Calculated properties

compound & space group & case & functional & remark & result & experimental value \\
\hline
MoPt$_2$SiGe$_2$ & Pmc2$_1$ & neutral interstitial carbon (C$_\text{i}$), 24-atom supercell, referenced to the pure elements & DFT-PBEsol & - & formation energy E$_f$ 2.3 eV & - \\
trirutile MgTa$_2$O$_6$ & - & rhenium substituting for tantalum (Re$_\text{Ta}$), 1 of 8 replaced & DFT-HSE06 & doubtful & calculated maximum gap around the Fermi energy 1.369 eV & undoped MgTa2O6 (P42/mnm): band gap = 4.28 eV (absorption edge in optical transmission) \\
La4PtSeS2 & P2/m & N substituting for S (site 1 of 2), 1 in 8 & SCAN+rVV10 & doubtful: it includes the strain energy of another functional's geometry & substitution energy E$_{sub}$ 2.2 eV & - \\
Tl2HfSe3 & P21/m & (010) surface, 5.9 Å film & EV93 & - & ionization energy 4.9 eV & - \\